Computed values

Compound, Symmetry, System, Method, Volume [A^3/atom], measured
Ni11Pd6Au4, C2/m, -, r²SCAN, 13.4, -
NbSb2, C2/m, -, r²SCAN, 22.9, volume = 22.35 Å³/atom (diffraction)
MoCrAl3Si, Pc, -, PBEsol, 13.9, -
monoclinic ordered Ge₀.₂Si₀.₈C, "P2₁, monoclinic", -, r²SCAN, 10.6, -
triclinic ordered Li₂MgGe₀.₅Si₁.₅Te₂S₄, "P1, triclinic", -, r²SCAN, 24.5, -
GaZrTe3, R-3, -, r2SCAN+rVV10, 30.9, -
MnP-type PdSi, Pnma, -, r2SCAN+rVV10, 14.6, volume = 14.51 Å³/atom (diffraction)
hexagonal Ca₅O(PO₄)₃, "P6₃/m, hexagonal", -, r²SCAN, 12.6, -
orthorhombic Cd₂ZnSe₃, "Imm2, orthorhombic", -, HSE06, 26.9, -
hexagonal NaTa₃N₄, "P6₃/mmc, hexagonal", spin-restricted, r²SCAN, 11.2, -
KSr2Ta4Ru8Sn4, P4/mmm, -, r2SCAN+rVV10, 21.6, -
Sc5Ni2Sn, I4/mcm, -, r²SCAN, 20.1, -
orthorhombic mercuric chromate (HgCrO₄), "Pmn2₁, orthorhombic", -, r2SCAN+U, 14.7, -
trigonal Cs₄Zr₁₅C₁₂S₆, "P3̄, trigonal", -, r2SCAN+rVV10, 26.0, -
hexagonal Be₃BN₃, "P6₃mc, hexagonal", -, r²SCAN, 6.5, -
HgZn17PdTe18, Pmn21, -, r²SCAN, 28.4, -